Relaxed structures from a DFT study of Rh on Nb's site in Nb2O5 (C2/c)

They can include metastable forms and reference structures, such as a clean host or a free molecule. Learned potentials proposed many of the starting structures, and made any amorphous part.

A periodic cell (Nb47O120Rh, atomic moments summing to 1.8 μB), relaxed in r2SCAN:
168
Lattice="-12.7944 0 -0.0595 -3.5454 7.3394 -10.813 -3.5454 -7.3394 -10.813" pbc="T T T"
O -17.451 -0.369 -20.98
O -7.377 0.457 -20.271
O -10.241 -0.371 -19.63
O -12.773 0.297 -19.134
O -15.643 -0.279 -18.753
O -11.762 -2.08 -18.255
O -18.164 0.397 -18.339
Nb -9.96 -1.172 -17.594
Nb -6.385 -1.181 -17.591
O -8.168 -0.454 -17.585
Nb -16.321 1.281 -17.609
Nb -12.76 1.283 -17.604
O -14.555 2.017 -17.608
O -17.374 -2.069 -16.979
O -17.371 2.81 -16.97
O -10.981 0.369 -16.929
O -13.508 -0.265 -16.454
O -7.096 -2.716 -16.418
O -7.1 2.168 -16.423
O -9.952 -2.164 -16.059
O -16.349 0.286 -16.085
O -9.939 2.726 -16.049
O -12.47 -2.798 -15.56
O -6.069 -0.351 -15.549
O -12.47 2.101 -15.548
O -8.877 -4.427 -14.89
Nb -10.664 -3.705 -14.892
Nb -7.089 -3.709 -14.886
O -15.279 -1.983 -14.917
Nb -17.067 -1.263 -14.924
Nb -13.495 -1.25 -14.926
O -8.884 0.465 -14.88
Nb -10.671 1.199 -14.879
Nb -7.097 1.187 -14.886
O -15.279 2.907 -14.909
Nb -17.064 3.63 -14.922
Nb -13.498 3.653 -14.885
O -5.283 -2.808 -14.214
O -11.692 -0.358 -14.231
O -5.292 2.087 -14.212
O -11.681 4.535 -14.226
O -14.217 -4.642 -13.693
O -7.805 -2.165 -13.722
O -14.208 0.28 -13.748
O -7.81 2.727 -13.716
O -14.197 5.175 -13.701
O -17.048 -5.174 -13.39
O -10.662 -2.716 -13.356
O -17.054 -0.279 -13.39
O -17.059 4.613 -13.387
O -10.659 2.174 -13.342
O -13.19 -2.084 -12.872
O -6.772 -4.529 -12.841
O -6.777 0.359 -12.839
O -13.177 2.808 -12.85
O -6.782 5.253 -12.837
Nb -11.362 -6.09 -12.196
Nb -7.796 -6.069 -12.172
O -9.584 -5.341 -12.195
Nb -14.155 -3.599 -12.198
Nb -4.975 -3.641 -12.157
O -15.966 -2.949 -12.18
Nb -11.356 -1.164 -12.2
Nb -7.791 -1.186 -12.184
O -9.58 -0.449 -12.181
Nb -14.2 1.265 -12.212
Nb -4.98 1.268 -12.166
O -15.986 1.988 -12.217
Nb -11.385 3.729 -12.175
Nb -7.807 3.713 -12.18
O -9.592 4.439 -12.18
Nb -14.226 6.197 -12.168
Nb -4.984 6.154 -12.163
O -12.421 -4.549 -11.523
O -5.989 -2.088 -11.513
O -12.393 0.361 -11.545
O -6.002 2.808 -11.512
O -12.409 5.262 -11.523
O -14.909 -0.291 -11.053
O -8.515 -2.723 -11.029
O -8.524 2.166 -11.019
O -14.937 4.609 -11.047
O -8.521 7.069 -11.021
O -14.902 -5.257 -10.928
O -11.354 -7.046 -10.655
O -11.386 -2.172 -10.674
O -11.372 2.728 -10.65
O -4.94 -4.635 -10.633
O -4.968 0.28 -10.634
O -4.973 5.17 -10.628
O -13.904 -2.839 -10.161
O -13.894 2.075 -10.169
O -7.464 -5.247 -10.147
O -7.488 -0.361 -10.141
O -7.502 4.532 -10.137
Nb -5.586 -6.207 -9.464
O -10.286 -4.435 -9.499
Nb -12.067 -3.711 -9.5
Nb -8.486 -3.73 -9.503
O -3.902 -1.989 -9.46
Nb -14.913 -1.269 -9.514
Nb -5.688 -1.26 -9.466
O -10.302 0.453 -9.494
Nb -12.086 1.181 -9.494
Nb -8.515 1.18 -9.486
O -3.912 2.902 -9.459
Nb -14.916 3.617 -9.523
Nb -5.698 3.632 -9.464
O -10.324 5.394 -9.498
Nb -12.147 6.107 -9.494
Nb -8.532 6.081 -9.486
Rh -14.835 -6.109 -9.365
O -13.077 -5.27 -8.854
O -13.107 -0.367 -8.853
O -6.704 -2.804 -8.82
O -6.717 2.084 -8.815
O -13.121 4.524 -8.842
O -2.84 -4.617 -8.319
O -9.227 -2.17 -8.331
O -2.836 0.277 -8.302
O -9.242 2.723 -8.322
O -2.852 5.166 -8.297
O -12.076 -2.727 -7.963
O -12.086 2.165 -7.958
O -5.673 -5.172 -7.94
O -5.68 -0.274 -7.932
O -5.69 4.607 -7.925
O -14.599 -2.085 -7.478
O -14.61 2.807 -7.471
O -8.202 -4.52 -7.445
O -8.205 0.362 -7.442
Nb -6.385 -3.644 -6.782
Nb -2.826 -3.633 -6.777
O -4.608 -2.899 -6.774
Nb -12.794 -1.181 -6.803
Nb -9.219 -1.194 -6.799
O -11.009 -0.461 -6.801
Nb -6.407 1.268 -6.77
Nb -2.833 1.264 -6.766
O -4.619 1.99 -6.766
Nb -12.806 3.718 -6.808
Nb -9.235 3.713 -6.791
O -11.02 4.439 -6.795
O -13.824 0.361 -6.156
O -7.419 -2.091 -6.12
O -7.432 2.812 -6.119
O -9.951 -2.713 -5.614
O -3.554 -0.275 -5.6
O -9.955 2.183 -5.609
O -12.794 -2.167 -5.269
O -12.806 2.731 -5.273
O -6.397 0.282 -5.236
O -2.525 -2.809 -4.738
O -8.917 -0.356 -4.742
O -2.525 2.086 -4.721
O -5.329 -1.989 -4.069
Nb -7.116 -1.272 -4.082
Nb -3.543 -1.263 -4.069
O -11.729 0.458 -4.108
Nb -13.514 1.18 -4.112
Nb -9.941 1.177 -4.087
O -1.742 -0.363 -3.401
O -8.143 2.098 -3.424
O -4.253 0.277 -2.893
O -7.11 -0.279 -2.545
O -9.634 0.37 -2.041
O -12.461 -0.434 -1.426
O -2.446 0.361 -0.69

A periodic cell (Nb47O120Rh, charge +2, atomic moments summing to 1.8 μB), relaxed in r2SCAN with forces of up to 0.12 eV/Å left:
168
Lattice="-12.7944 0 -0.0595 -3.5454 7.3394 -10.813 -3.5454 -7.3394 -10.813" pbc="T T T"
O -17.484 -0.27 -20.944
O -7.322 0.51 -20.212
O -10.215 -0.363 -19.641
O -12.752 0.288 -19.157
O -15.625 -0.276 -18.775
O -18.15 0.396 -18.333
O -11.735 -2.08 -18.25
Nb -9.94 -1.194 -17.569
Nb -6.385 -1.201 -17.567
O -8.155 -0.453 -17.579
Nb -16.297 1.262 -17.597
Nb -12.744 1.264 -17.62
O -14.533 2.007 -17.629
O -17.366 -2.077 -16.972
O -17.358 2.796 -16.988
O -10.964 0.357 -16.935
O -13.497 -0.274 -16.478
O -7.099 -2.729 -16.418
O -7.092 2.16 -16.434
O -16.323 0.275 -16.076
O -9.931 2.726 -16.061
O -9.928 -2.17 -16.033
O -12.458 -2.794 -15.555
O -12.453 2.08 -15.571
O -6.052 -0.355 -15.547
O -8.88 -4.435 -14.866
Nb -10.668 -3.71 -14.88
Nb -7.093 -3.718 -14.877
O -15.265 -1.988 -14.914
Nb -17.057 -1.271 -14.915
Nb -13.489 -1.244 -14.94
O -8.869 0.457 -14.88
Nb -10.647 1.194 -14.889
Nb -7.082 1.184 -14.892
O -15.269 2.89 -14.937
Nb -17.049 3.622 -14.932
Nb -13.48 3.612 -14.932
O -5.281 -2.815 -14.207
O -11.675 -0.36 -14.231
O -5.285 2.087 -14.219
O -11.7 4.544 -14.237
O -14.196 0.292 -13.768
O -14.243 5.167 -13.788
O -14.223 -4.64 -13.693
O -7.798 -2.166 -13.72
O -7.809 2.725 -13.73
O -17.053 -5.178 -13.388
O -17.046 -0.281 -13.386
O -10.662 2.181 -13.358
O -17.046 4.609 -13.397
O -10.664 -2.718 -13.347
O -13.186 -2.063 -12.886
O -13.185 2.822 -12.871
O -6.779 -4.535 -12.832
O -6.769 0.36 -12.843
O -6.78 5.247 -12.846
Nb -14.228 6.135 -12.264
Nb -11.379 -6.088 -12.207
Nb -7.79 -6.082 -12.184
O -9.605 -5.373 -12.153
Nb -14.148 -3.559 -12.224
Nb -4.967 -3.634 -12.171
O -15.972 -2.935 -12.187
Nb -7.77 -1.184 -12.186
Nb -11.334 -1.134 -12.22
O -9.567 -0.439 -12.176
Nb -14.198 1.268 -12.229
Nb -4.973 1.271 -12.168
O -15.979 1.995 -12.224
Nb -11.387 3.728 -12.195
Nb -7.808 3.702 -12.193
O -9.597 4.435 -12.188
Nb -4.982 6.141 -12.175
O -12.386 0.372 -11.557
O -12.451 -4.556 -11.532
O -5.992 -2.097 -11.513
O -5.997 2.809 -11.518
O -12.42 5.282 -11.508
O -14.903 -0.288 -11.063
O -8.517 -2.728 -11.028
O -8.517 2.172 -11.02
O -14.91 4.68 -11.012
O -8.523 7.059 -11.018
O -14.945 -5.231 -10.905
O -11.396 -2.165 -10.684
O -11.376 2.737 -10.666
O -11.497 -7.06 -10.632
O -4.915 -4.646 -10.641
O -4.967 0.281 -10.635
O -4.962 5.179 -10.626
O -13.923 -2.855 -10.171
O -13.892 2.092 -10.18
O -7.449 -5.252 -10.129
O -7.487 -0.361 -10.14
O -7.477 4.531 -10.145
Nb -5.65 -6.154 -9.485
O -10.296 -4.436 -9.506
Nb -12.054 -3.67 -9.533
Nb -8.493 -3.706 -9.494
O -3.902 -1.984 -9.464
Nb -14.92 -1.253 -9.519
Nb -5.687 -1.247 -9.463
O -10.299 0.462 -9.499
Nb -12.081 1.184 -9.502
Nb -8.508 1.185 -9.487
O -3.896 2.903 -9.473
Nb -14.91 3.616 -9.511
Nb -5.687 3.625 -9.466
O -10.257 5.327 -9.46
Nb -12.01 6.024 -9.47
Nb -8.457 6.081 -9.484
Rh -14.842 -6.104 -9.328
O -13.129 -5.281 -8.867
O -13.105 -0.367 -8.861
O -6.705 -2.805 -8.82
O -6.709 2.087 -8.813
O -13.108 4.543 -8.848
O -2.826 -4.615 -8.323
O -9.226 -2.174 -8.328
O -2.835 0.283 -8.304
O -9.23 2.724 -8.318
O -2.838 5.186 -8.3
O -5.647 -5.169 -7.957
O -12.089 -2.736 -7.976
O -12.089 2.173 -7.971
O -5.68 -0.276 -7.923
O -5.679 4.612 -7.932
O -8.171 -4.534 -7.453
O -14.603 -2.087 -7.479
O -14.608 2.822 -7.484
O -8.202 0.363 -7.442
Nb -6.402 -3.613 -6.772
Nb -2.825 -3.618 -6.752
O -4.606 -2.903 -6.781
Nb -12.802 -1.172 -6.807
Nb -9.228 -1.179 -6.798
O -11.013 -0.459 -6.812
Nb -6.407 1.267 -6.763
Nb -2.835 1.271 -6.766
O -4.618 1.993 -6.764
Nb -12.795 3.709 -6.793
Nb -9.223 3.715 -6.79
O -11.013 4.442 -6.801
O -13.825 0.365 -6.161
O -7.418 -2.079 -6.113
O -7.428 2.81 -6.105
O -9.938 -2.73 -5.642
O -3.554 -0.276 -5.603
O -9.955 2.19 -5.61
O -12.796 -2.172 -5.283
O -12.796 2.726 -5.263
O -6.402 0.287 -5.224
O -2.524 -2.82 -4.754
O -8.924 -0.352 -4.744
O -2.525 2.085 -4.723
O -5.336 -1.985 -4.071
Nb -7.12 -1.26 -4.076
Nb -3.544 -1.268 -4.076
O -11.733 0.448 -4.111
Nb -13.518 1.175 -4.108
Nb -9.954 1.183 -4.092
O -1.75 -0.37 -3.408
O -8.149 2.085 -3.39
O -4.264 0.278 -2.903
O -7.126 -0.284 -2.52
O -9.658 0.352 -2.04
O -12.455 -0.442 -1.403
O -2.45 0.356 -0.697

A periodic cell (Nb47O120Rh, charge +4, atomic moments summing to 1.8 μB), relaxed in r2SCAN with forces of up to 0.12 eV/Å left:
168
Lattice="-12.7944 0 -0.0595 -3.5454 7.3394 -10.813 -3.5454 -7.3394 -10.813" pbc="T T T"
O -7.406 0.487 -20.023
O -10.233 -0.353 -19.635
O -12.789 0.292 -19.195
O -15.784 -0.227 -18.874
O -11.721 -2.076 -18.24
O -18.253 0.473 -18.203
Nb -9.934 -1.216 -17.551
O -8.158 -0.452 -17.553
Nb -12.728 1.235 -17.645
Nb -16.271 1.289 -17.595
O -14.514 2.01 -17.619
Nb -6.445 -1.32 -17.484
O -17.37 -2.073 -16.972
O -17.38 2.806 -16.961
O -10.958 0.354 -16.938
O -13.505 -0.282 -16.524
O -7.097 2.165 -16.463
O -7.141 -2.79 -16.41
O -16.322 0.266 -16.095
O -9.937 2.733 -16.067
O -9.902 -2.172 -16.008
O -12.45 -2.782 -15.556
O -12.436 2.06 -15.585
O -6.056 -0.367 -15.537
Nb -13.491 -1.222 -14.966
Nb -13.433 3.586 -14.97
Nb -10.683 -3.705 -14.87
O -15.254 -1.986 -14.904
Nb -17.051 -1.272 -14.911
O -8.85 0.47 -14.866
Nb -10.622 1.188 -14.889
Nb -7.06 1.2 -14.904
O -15.237 2.853 -14.931
Nb -16.979 3.601 -14.905
O -8.888 -4.453 -14.831
Nb -7.107 -3.77 -14.82
O -5.274 -2.825 -14.195
O -11.657 -0.361 -14.225
O -5.274 2.09 -14.231
O -11.729 4.568 -14.237
O -14.315 5.144 -13.883
O -14.176 0.316 -13.793
O -14.213 -4.648 -13.699
O -7.791 -2.164 -13.725
O -7.791 2.738 -13.742
O -17.054 -5.181 -13.386
O -17.041 -0.283 -13.383
O -10.665 2.196 -13.363
O -17.054 4.59 -13.374
O -10.679 -2.722 -13.331
O -13.187 -2.029 -12.928
O -13.194 2.85 -12.872
O -6.789 -4.535 -12.814
O -6.761 0.369 -12.849
O -6.801 5.276 -12.829
Nb -14.24 6.079 -12.369
Nb -14.077 -3.516 -12.267
Nb -11.403 -6.125 -12.223
Nb -4.934 -3.626 -12.173
O -15.934 -3 -12.152
Nb -7.737 -1.181 -12.194
Nb -11.303 -1.108 -12.222
Nb -14.193 1.278 -12.242
Nb -4.966 1.277 -12.164
O -15.974 2.007 -12.228
Nb -11.387 3.721 -12.2
Nb -7.811 3.701 -12.196
O -9.602 4.442 -12.184
Nb -5.002 6.129 -12.174
Nb -7.824 -6.04 -12.114
O -9.637 -5.38 -12.109
O -9.55 -0.432 -12.149
O -12.379 0.389 -11.566
O -12.509 -4.601 -11.519
O -5.991 -2.105 -11.517
O -5.991 2.824 -11.522
O -12.436 5.313 -11.478
O -14.894 -0.291 -11.081
O -14.879 -5.73 -10.981
O -8.537 -2.729 -11.038
O -8.517 2.179 -11.026
O -14.883 4.765 -10.99
O -8.528 7.039 -11.029
O -4.885 -4.679 -10.656
O -11.461 -2.176 -10.699
O -11.379 2.758 -10.66
O -11.578 -7.092 -10.648
O -14.305 -6.869 -10.605
O -4.977 0.298 -10.627
O -4.957 5.189 -10.617
O -13.986 -2.906 -10.194
O -13.892 2.116 -10.193
O -7.467 4.527 -10.153
O -7.478 -5.239 -10.128
O -7.484 -0.358 -10.137
Nb -5.699 -6.122 -9.507
O -10.334 -4.431 -9.502
Nb -12.091 -3.665 -9.53
Nb -8.545 -3.654 -9.482
O -3.917 -1.973 -9.5
Nb -14.938 -1.265 -9.545
Nb -5.703 -1.233 -9.452
O -10.306 0.472 -9.498
Nb -12.092 1.18 -9.505
Nb -8.513 1.192 -9.492
O -3.87 2.928 -9.477
Nb -14.887 3.646 -9.518
Nb -5.667 3.614 -9.47
Nb -11.906 5.973 -9.492
Nb -8.386 6.085 -9.481
O -10.205 5.287 -9.381
Rh -15.067 -5.911 -8.979
O -13.114 -0.374 -8.859
O -13.085 4.562 -8.862
O -13.253 -5.179 -8.762
O -6.721 -2.796 -8.824
O -6.7 2.085 -8.816
O -3.053 -4.452 -8.273
O -9.242 -2.151 -8.333
O -2.842 0.275 -8.313
O -9.219 2.728 -8.322
O -2.806 5.21 -8.293
O -5.636 -5.136 -7.973
O -12.095 -2.712 -7.983
O -12.095 2.172 -7.974
O -5.677 -0.279 -7.906
O -5.669 4.615 -7.938
O -8.161 -4.536 -7.461
O -14.627 -2.093 -7.493
O -14.608 2.829 -7.502
O -8.201 0.368 -7.443
Nb -6.434 -3.612 -6.779
O -4.611 -2.864 -6.768
Nb -12.792 -1.16 -6.813
Nb -9.23 -1.153 -6.787
O -11.019 -0.442 -6.79
Nb -6.404 1.281 -6.762
Nb -2.827 1.27 -6.787
O -4.614 1.987 -6.762
Nb -12.788 3.709 -6.8
Nb -9.225 3.719 -6.796
O -11.018 4.456 -6.804
Nb -2.843 -3.418 -6.463
O -13.834 0.361 -6.17
O -7.418 -2.072 -6.116
O -7.422 2.821 -6.102
O -9.924 -2.746 -5.673
O -3.55 -0.285 -5.602
O -9.945 2.206 -5.62
O -12.841 -2.186 -5.293
O -12.804 2.725 -5.269
O -6.399 0.293 -5.217
O -8.922 -0.35 -4.767
O -2.559 -2.787 -4.65
O -2.533 2.07 -4.711
O -5.345 -1.982 -4.057
Nb -7.118 -1.244 -4.086
O -11.735 0.44 -4.139
Nb -13.514 1.18 -4.111
Nb -9.965 1.188 -4.107
Nb -3.607 -1.131 -3.99
O -1.762 -0.357 -3.402
O -8.147 2.08 -3.379
O -4.315 0.344 -2.892
O -7.103 -0.291 -2.508
O -9.635 0.293 -2.129
O -12.459 -0.487 -1.485
O -2.465 0.359 -0.69

A periodic cell (Nb47O120Rh, charge -1, atomic moments summing to 0.9 μB), relaxed in r2SCAN with forces of up to 0.11 eV/Å left:
168
Lattice="-12.7944 0 -0.0595 -3.5454 7.3394 -10.813 -3.5454 -7.3394 -10.813" pbc="T T T"
O -17.43 -0.356 -20.992
O -7.393 0.497 -20.306
O -10.243 -0.375 -19.63
O -12.781 0.278 -19.116
O -15.634 -0.277 -18.756
O -11.757 -2.087 -18.256
O -18.152 0.382 -18.321
Nb -9.958 -1.171 -17.601
Nb -6.386 -1.176 -17.6
O -8.167 -0.45 -17.592
Nb -16.33 1.279 -17.611
Nb -12.769 1.258 -17.579
O -14.554 2.002 -17.59
O -17.376 -2.071 -16.981
O -17.368 2.809 -16.965
O -10.975 0.361 -16.919
O -7.096 -2.717 -16.424
O -13.491 -0.284 -16.405
O -7.098 2.164 -16.422
O -9.948 -2.171 -16.07
O -16.351 0.283 -16.085
O -9.942 2.713 -16.042
O -12.467 -2.822 -15.564
O -6.076 -0.355 -15.55
O -12.471 2.097 -15.535
O -8.873 -4.44 -14.903
Nb -10.661 -3.714 -14.898
Nb -7.092 -3.708 -14.891
O -15.29 -1.999 -14.923
Nb -17.069 -1.264 -14.929
Nb -13.496 -1.297 -14.878
O -8.886 0.458 -14.88
Nb -10.678 1.184 -14.868
Nb -7.101 1.181 -14.885
O -15.281 2.905 -14.901
Nb -17.067 3.626 -14.921
Nb -13.5 3.653 -14.877
O -5.292 -2.803 -14.223
O -11.697 -0.368 -14.229
O -5.297 2.084 -14.212
O -11.679 4.528 -14.224
O -14.194 -4.638 -13.742
O -7.817 -2.171 -13.725
O -14.217 0.264 -13.734
O -7.815 2.727 -13.718
O -14.191 5.175 -13.692
O -17.053 -5.165 -13.399
O -10.65 -2.735 -13.362
O -17.062 -0.279 -13.393
O -17.064 4.608 -13.385
O -10.661 2.169 -13.336
O -6.778 -4.528 -12.851
O -13.188 -2.129 -12.843
O -6.793 0.357 -12.838
O -13.179 2.803 -12.846
O -6.785 5.251 -12.838
Nb -11.36 -6.076 -12.196
Nb -7.792 -6.067 -12.176
O -9.574 -5.344 -12.2
Nb -4.983 -3.62 -12.164
O -15.987 -2.91 -12.206
Nb -11.421 -1.215 -12.196
Nb -7.83 -1.186 -12.188
O -9.616 -0.481 -12.198
Nb -14.207 1.259 -12.208
Nb -4.989 1.259 -12.168
O -15.996 1.984 -12.216
Nb -11.387 3.726 -12.175
Nb -7.809 3.713 -12.182
O -9.593 4.438 -12.181
Nb -14.222 6.215 -12.163
Nb -4.985 6.154 -12.165
Nb -14.24 -3.743 -12.133
O -12.357 -4.531 -11.531
O -6.005 -2.078 -11.517
O -12.405 0.356 -11.535
O -6.006 2.806 -11.516
O -12.405 5.259 -11.529
O -14.888 -5.217 -11.017
O -8.518 -2.73 -11.022
O -14.924 -0.282 -11.045
O -8.527 2.161 -11.026
O -14.935 4.618 -11.047
O -8.517 7.066 -11.023
O -11.34 -7.051 -10.661
O -4.967 -4.606 -10.64
O -11.359 -2.165 -10.642
O -4.976 0.277 -10.634
O -11.372 2.727 -10.649
O -4.974 5.169 -10.63
O -7.478 -5.254 -10.153
O -13.895 2.079 -10.166
O -13.882 -2.81 -10.146
O -7.499 -0.365 -10.143
O -7.502 4.528 -10.139
Nb -5.577 -6.203 -9.479
O -10.282 -4.444 -9.483
Nb -12.064 -3.712 -9.492
Nb -8.488 -3.741 -9.497
O -3.906 -1.995 -9.462
Nb -14.911 -1.275 -9.515
Nb -5.694 -1.275 -9.474
O -10.303 0.452 -9.491
Nb -12.088 1.175 -9.498
Nb -8.518 1.177 -9.49
O -3.911 2.902 -9.467
Nb -14.916 3.624 -9.526
Nb -5.698 3.629 -9.469
O -10.317 5.391 -9.5
Nb -12.138 6.112 -9.5
Nb -8.524 6.085 -9.486
Rh -14.807 -6.102 -9.358
O -13.051 -5.26 -8.852
O -6.708 -2.811 -8.817
O -13.11 -0.363 -8.844
O -6.717 2.081 -8.824
O -13.121 4.531 -8.844
O -2.814 -4.619 -8.321
O -9.225 -2.179 -8.32
O -2.838 0.276 -8.297
O -9.239 2.725 -8.334
O -2.856 5.169 -8.305
O -12.086 2.168 -7.965
O -5.666 -5.172 -7.941
O -12.071 -2.726 -7.949
O -5.685 -0.279 -7.944
O -5.685 4.603 -7.93
O -14.602 -2.083 -7.471
O -14.61 2.81 -7.475
O -8.208 -4.544 -7.435
O -8.205 0.359 -7.447
Nb -6.388 -3.669 -6.783
Nb -2.833 -3.635 -6.781
O -4.614 -2.906 -6.775
Nb -12.791 -1.187 -6.8
Nb -9.214 -1.197 -6.792
O -11.006 -0.463 -6.795
Nb -6.404 1.26 -6.778
Nb -2.83 1.264 -6.767
O -4.617 1.987 -6.774
Nb -12.805 3.719 -6.812
Nb -9.233 3.709 -6.798
O -11.017 4.437 -6.8
O -13.823 0.361 -6.155
O -7.419 -2.104 -6.123
O -7.426 2.805 -6.133
O -9.954 -2.717 -5.607
O -3.555 -0.278 -5.603
O -9.946 2.163 -5.64
O -12.796 -2.166 -5.26
O -12.804 2.728 -5.28
O -6.392 0.273 -5.246
O -2.527 -2.811 -4.734
O -8.912 -0.361 -4.743
O -2.525 2.085 -4.724
O -5.329 -1.993 -4.074
Nb -7.121 -1.272 -4.081
Nb -3.547 -1.265 -4.071
O -11.729 0.456 -4.112
Nb -13.515 1.18 -4.112
Nb -9.943 1.189 -4.095
O -1.743 -0.364 -3.402
O -8.126 2.08 -3.439
O -4.252 0.274 -2.897
O -7.099 -0.284 -2.55
O -9.621 0.37 -2.05
O -12.463 -0.442 -1.442
O -2.445 0.361 -0.699

A periodic cell (Nb47O120Rh, charge +1, atomic moments summing to 2.7 μB), relaxed in r2SCAN:
168
Lattice="-12.7944 0 -0.0595 -3.5454 7.3394 -10.813 -3.5454 -7.3394 -10.813" pbc="T T T"
O -17.481 -0.305 -20.94
O -7.343 0.48 -20.245
O -10.224 -0.367 -19.637
O -12.759 0.291 -19.145
O -15.625 -0.276 -18.766
O -11.745 -2.08 -18.252
O -18.148 0.389 -18.336
Nb -9.945 -1.184 -17.58
Nb -6.38 -1.192 -17.582
O -8.158 -0.453 -17.582
Nb -16.309 1.27 -17.607
Nb -12.752 1.274 -17.612
O -14.543 2.011 -17.623
O -17.366 -2.074 -16.975
O -17.361 2.803 -16.981
O -10.97 0.363 -16.932
O -13.501 -0.27 -16.466
O -7.093 -2.723 -16.417
O -7.092 2.161 -16.432
O -16.334 0.279 -16.084
O -9.935 2.724 -16.057
O -9.938 -2.166 -16.045
O -12.463 -2.796 -15.557
O -12.462 2.091 -15.561
O -6.058 -0.353 -15.548
O -8.876 -4.432 -14.877
Nb -10.664 -3.71 -14.886
Nb -7.087 -3.715 -14.882
O -15.271 -1.985 -14.916
Nb -17.061 -1.268 -14.92
Nb -13.49 -1.247 -14.932
O -8.876 0.462 -14.882
Nb -10.659 1.195 -14.883
Nb -7.088 1.185 -14.891
O -15.273 2.901 -14.924
Nb -17.058 3.628 -14.928
Nb -13.489 3.631 -14.91
O -5.278 -2.813 -14.209
O -11.684 -0.359 -14.231
O -5.287 2.086 -14.218
O -11.694 4.543 -14.23
O -14.203 0.287 -13.758
O -14.218 -4.641 -13.695
O -7.798 -2.168 -13.72
O -7.808 2.727 -13.724
O -14.223 5.178 -13.745
O -17.046 -5.177 -13.388
O -10.663 -2.719 -13.351
O -17.048 -0.279 -13.389
O -10.664 2.182 -13.351
O -17.05 4.611 -13.393
O -13.187 -2.076 -12.878
O -13.183 2.818 -12.86
O -6.77 -4.534 -12.835
O -6.773 0.358 -12.843
O -6.778 5.249 -12.841
Nb -11.365 -6.093 -12.196
Nb -7.789 -6.076 -12.176
O -9.589 -5.358 -12.172
Nb -14.152 -3.582 -12.209
Nb -4.967 -3.639 -12.163
O -15.967 -2.942 -12.185
Nb -11.346 -1.156 -12.206
Nb -7.782 -1.185 -12.185
O -9.574 -0.449 -12.18
Nb -14.199 1.268 -12.221
Nb -4.976 1.269 -12.168
O -15.982 1.992 -12.221
Nb -11.387 3.731 -12.185
Nb -7.806 3.709 -12.188
O -9.595 4.438 -12.182
Nb -4.98 6.149 -12.168
Nb -14.222 6.17 -12.219
O -12.389 0.365 -11.551
O -12.44 -4.561 -11.525
O -5.987 -2.095 -11.513
O -5.999 2.809 -11.516
O -12.416 5.279 -11.512
O -14.906 -0.288 -11.059
O -8.51 -2.73 -11.028
O -8.519 2.17 -11.02
O -14.92 4.654 -11.027
O -8.517 7.063 -11.017
O -14.934 -5.264 -10.934
O -11.39 -2.177 -10.679
O -11.374 2.735 -10.659
O -11.408 -7.059 -10.644
O -4.921 -4.642 -10.635
O -4.965 0.279 -10.636
O -4.964 5.175 -10.628
O -13.909 -2.847 -10.168
O -13.891 2.086 -10.176
O -7.448 -5.254 -10.135
O -7.485 -0.362 -10.141
O -7.486 4.533 -10.14
Nb -5.607 -6.182 -9.47
O -10.289 -4.44 -9.504
Nb -12.063 -3.702 -9.513
Nb -8.487 -3.724 -9.499
O -3.899 -1.99 -9.464
Nb -14.912 -1.266 -9.52
Nb -5.684 -1.258 -9.465
O -10.299 0.459 -9.497
Nb -12.083 1.182 -9.499
Nb -8.509 1.182 -9.487
O -3.9 2.902 -9.469
Nb -14.909 3.619 -9.52
Nb -5.688 3.628 -9.466
O -10.288 5.358 -9.471
Nb -12.065 6.062 -9.48
Nb -8.488 6.082 -9.482
Rh -14.831 -6.137 -9.367
O -13.106 -5.282 -8.866
O -13.103 -0.368 -8.858
O -6.701 -2.808 -8.821
O -6.71 2.086 -8.816
O -13.112 4.537 -8.845
O -2.812 -4.629 -8.331
O -9.223 -2.178 -8.329
O -2.832 0.277 -8.303
O -9.232 2.723 -8.32
O -2.846 5.17 -8.296
O -12.081 -2.738 -7.97
O -12.084 2.171 -7.967
O -5.656 -5.172 -7.948
O -5.678 -0.278 -7.929
O -5.681 4.611 -7.93
O -14.597 -2.09 -7.481
O -14.604 2.813 -7.479
O -8.183 -4.53 -7.449
O -8.202 0.36 -7.443
Nb -6.389 -3.628 -6.777
Nb -2.818 -3.636 -6.776
O -4.6 -2.909 -6.783
Nb -12.796 -1.179 -6.807
Nb -9.221 -1.189 -6.801
O -11.009 -0.464 -6.808
Nb -6.403 1.266 -6.768
Nb -2.83 1.267 -6.768
O -4.615 1.99 -6.767
Nb -12.798 3.712 -6.799
Nb -9.225 3.714 -6.79
O -11.013 4.44 -6.798
O -13.82 0.361 -6.159
O -7.416 -2.087 -6.117
O -7.427 2.809 -6.112
O -9.944 -2.723 -5.628
O -3.55 -0.277 -5.603
O -9.953 2.185 -5.61
O -12.792 -2.17 -5.278
O -12.797 2.727 -5.268
O -6.398 0.284 -5.231
O -2.523 -2.815 -4.75
O -8.919 -0.355 -4.744
O -2.52 2.084 -4.722
O -5.331 -1.987 -4.073
Nb -7.116 -1.265 -4.079
Nb -3.54 -1.268 -4.075
O -11.727 0.453 -4.107
Nb -13.513 1.176 -4.109
Nb -9.944 1.181 -4.089
O -1.742 -0.367 -3.405
O -8.143 2.091 -3.406
O -4.253 0.275 -2.895
O -7.113 -0.282 -2.532
O -9.639 0.362 -2.04
O -12.455 -0.436 -1.413
O -2.443 0.358 -0.691
